rock-salt MgS (Fm-3m)
functional: revPBE
volume: 18.3 Å³/atom
experiment: volume = 17.61 Å³/atom (diffraction)

zhangpeishanite (barium chlorofluoride)
functional: revPBE+D3
volume: 23.6 Å³/atom
experiment: volume = 23.25 Å³/atom (diffraction)

hexagonal Zr5Ge3 (#193)
functional: PET-MAD (a learned potential that was trained on r²SCAN), at its own relaxed structure and not DFT's
volume: 19.9 Å³/atom

MoPt2-type Pt2V
functional: LAK
volume: 15.2 Å³/atom
experiment: volume = 14.39 Å³/atom (diffraction)

merenskyite (palladium ditelluride)
functional: r2SCAN
volume: 25.0 Å³/atom
experiment: volume = 23.90 Å³/atom (113 K, diffraction)

cubic Pt3Er (#221)
functional: vdW-DF3-opt2
volume: 16.8 Å³/atom
experiment: volume = 16.63 Å³/atom (diffraction)

cubic SrTiO3 (Pm-3m)
functional: LAK
volume: 12.2 Å³/atom
experiment: volume = 11.91 Å³/atom (diffraction)

hP12-tungsten diboride (#194)
functional: r²SCAN0
volume: 9.0 Å³/atom
experiment: volume = 8.91 Å³/atom (diffraction)

BaCu2GeS4 (P3121)
functional: BEEF-vdW
volume: 22.6 Å³/atom
experiment: BaCu2GeS4 (P31): volume = 21.65 Å³/atom (diffraction)

NiSO4 (Cmcm)
functional: vdW-DF2
volume: 11.5 Å³/atom
experiment: volume = 10.68 Å³/atom (diffraction)

δ-Er2S3 (P21/m)
functional: r²SCAN+D3
volume: 22.7 Å³/atom
experiment: volume = 22.95 Å³/atom (diffraction)

hexagonal tricesium arsenide (#185)
functional: revTPSS
volume: 48.1 Å³/atom
experiment: volume = 46.77 Å³/atom (293 K, diffraction)

tetragonal thorium oxide selenide (#129)
functional: AM05
volume: 18.6 Å³/atom
experiment: volume = 19.10 Å³/atom (diffraction)

monoclinic lithium zirconium oxide
functional: B3LYP
volume: 10.5 Å³/atom

half-Heusler CoHfSb
functional: r²SCAN+D4
volume: 18.1 Å³/atom

C15 lanthanum dialuminide
functional: r2SCAN
volume: 22.3 Å³/atom

half-Heusler NiHoSb
functional: PBE0
volume: 20.7 Å³/atom
experiment: volume = 20.74 Å³/atom (diffraction)

orthorhombic AuCdCsS2 (#67)
functional: HSE06+D3
volume: 26.8 Å³/atom
experiment: volume = 27.93 Å³/atom (diffraction)

o-silicon monophosphide
functional: r²SCAN+D4
volume: 20.8 Å³/atom
experiment: volume = 20.64 Å³/atom (293 K, diffraction)

monoclinic InRbS2 (#15)
functional: r²SCANh
volume: 30.0 Å³/atom
experiment: volume = 29.33 Å³/atom (diffraction)

buetschliite (K2CaC2O6)
functional: PBEsol
volume: 13.6 Å³/atom
experiment: volume = 13.76 Å³/atom (diffraction)

orthorhombic arsenic anhydride (#19)
functional: MACE-MPA-0 (a learned potential that was trained on PBE), at its own relaxed structure and not DFT's
volume: 12.9 Å³/atom
experiment: volume = 12.07 Å³/atom (diffraction)

otavite (cadmium(II) carbonate)
functional: HSE06+D3
volume: 11.4 Å³/atom
experiment: volume = 11.39 Å³/atom (diffraction)

cubic vanadium(II) oxide
functional: B3LYP
volume: 10.2 Å³/atom
experiment: volume = 8.74 Å³/atom (diffraction)

orthorhombic Ho2Ba3P4S16 (#60)
functional: r2SCAN
volume: 25.2 Å³/atom
experiment: volume = 24.58 Å³/atom (293 K, diffraction)

rhombohedral BiAgP2Se6 (#148)
functional: optB88-vdW
volume: 26.1 Å³/atom
experiment: volume = 25.30 Å³/atom (293 K, diffraction)

Heusler SnCuRh2
functional: PET-OMATPES (a learned potential that was trained on r²SCAN), at its own relaxed structure and not DFT's
volume: 14.6 Å³/atom
experiment: volume = 14.51 Å³/atom (diffraction)

chalcopyrite cadmium tin diarsenide (#122)
functional: HSE06
volume: 28.5 Å³/atom

1:2 ordered perovskite barium magnesium tantalum oxide
functional: optB88-vdW
volume: 13.8 Å³/atom
experiment: volume = 13.65 Å³/atom (diffraction)

Na2O (Fm-3m)
functional: rev-vdW-DF2
volume: 14.2 Å³/atom
experiment: volume = 14.25 Å³/atom (diffraction)

orthorhombic palladium(II) iodate (#61)
functional: PBEsol
volume: 14.4 Å³/atom
experiment: volume = 14.76 Å³/atom (293 K, diffraction)

rock-salt BaS (Fm-3m)
functional: BEEF-vdW
volume: 33.7 Å³/atom
experiment: volume = 32.58 Å³/atom (diffraction)